{"formula": "MnMgGe(100) surface", "sg": "No. 129", "case": "3.9 Å film", "xc": "RPBE", "WF [eV]": 3.87}
{"formula": "Bi2Ca2Sr2O(100) surface", "sg": "No. 44", "case": "7.2 Å film", "xc": "DFT-PBEsol", "WF [eV]": 3.33}
{"formula": "NiCuSe2S2", "sg": "P2/m", "case": "(110) surface, 8.7 Å film", "xc": "DFT-PBEsol", "WF [eV]": 4.97}
{"formula": "omega-phase Ti(0001) surface", "case": "12.1 Å film", "xc": "DFT-PBE", "WF [eV]": 3.34, "expt.": "Ti (P63/mmc): work function 4.45 eV ((0001) face)"}
{"formula": "HfTe2", "sg": "No. 164", "case": "atomically thin sheet, 1 layer", "xc": "PBE+D3(BJ)", "WF [eV]": 4.70}
{"formula": "MnFeGe2", "sg": "P21", "case": "(100) surface, 4.6 Å film", "xc": "DFT (LDA)", "WF [eV]": 4.70}
{"formula": "NbZrN2(11-20) surface", "sg": "No. 187", "case": "6.1 Å film", "xc": "r2SCAN+rVV10", "WF [eV]": 3.93}
{"formula": "NiZr2(101) surface", "sg": "No. 140", "case": "10.0 Å film", "xc": "DFT-r2SCAN", "WF [eV]": 3.52}
{"formula": "SrRu2As2", "sg": "I4/mmm", "case": "(100) surface, 8.3 Å film", "xc": "r2SCAN+SOC", "WF [eV]": 4.01}
{"formula": "Ta3GeSi5", "sg": "C2", "case": "(001) surface, 6.6 Å film", "xc": "DFT-PBEsol", "WF [eV]": 4.31}
{"formula": "VNb3C2N2(11-20) surface", "sg": "No. 187", "case": "5.4 Å film", "xc": "DFT-PBE", "WF [eV]": 3.43}
{"formula": "PdTiSi2(010) surface", "sg": "No. 11", "case": "7.0 Å film", "xc": "DFT-PBEsol", "WF [eV]": 4.54}
{"formula": "CuZrSiP(100) surface", "sg": "No. 129", "case": "3.6 Å film", "xc": "DFT-r2SCAN", "WF [eV]": 4.66}
{"formula": "RuNi", "sg": "R-3m", "case": "(11-20) surface, 5.2 Å film", "xc": "DFT-r2SCAN", "WF [eV]": 4.57}
{"formula": "white tin (Sn)", "case": "(101) surface plane, 17.0 Å film", "xc": "DFT (LDA)", "WF [eV]": 4.36, "expt.": "Sn (I41/amd): work function 4.38 eV (clean surface in vacuum)"}
{"formula": "YbTe", "case": "(001)-oriented film, about 12 Å thick, with Cd for the outermost Yb", "xc": "HSEsol", "remark": "doubtful: this k-mesh is coarse for a metal", "WF [eV]": 5.30}